DFT results

With PBE, we obtain for RuCo5 in Amm2 a net magnetic moment of 1.17 μB/atom.
With HSE06, we obtain for LiLa2FeO6 in #148 (+2.4% equibiaxial strain in (0001), other strain components zero) a net magnetic moment of 0.30 μB/atom.
With PBE, we obtain for an ultrathin sheet of VNbS4 (uniaxially strained by -2% along a shortest lattice vector) a net magnetic moment of 0.29 μB/atom.
With PBE, we obtain for MnCu2P in I41/amd a net magnetic moment of 0.00 μB/atom.
Calculations on Mg6MnNiO8 in #123 with r2SCAN yield a net magnetic moment of 0.19 μB/atom.
Calculations on L12 NiPt3 with PBE (remark: not the ground state; doubtful) yield a net magnetic moment of 0.34 μB/atom.
Calculations on L10 FeNi with PBEsol yield a net magnetic moment of 1.58 μB/atom. In experiments on Fe0.5Ni0.5 (alloy, Fm-3m), the saturation moment per atom is 1.65 μB (magnetisation).
Calculations on Bi2FeAlO6 in #146 (uniaxial strain ∥ [0001]: +3%) with SCAN yield a net magnetic moment of 0.50 μB/atom.
With PBE, we obtain for Sr3FeMoO7 in #107 (remark: doubtful) a net magnetic moment of 0.27 μB/atom.
Calculations on TaCoTi in #156 (in the unit cell of TaCoMo) with RPBE yield a net magnetic moment of 0.26 μB/atom.
Calculations on Cu2CdGeO4 in #164 with PBE yield a net magnetic moment of 0.08 μB/atom.
Calculations on Cr2MoN3 in #190 with r2SCAN (remark: doubtful) yield a net magnetic moment of 0.50 μB/atom.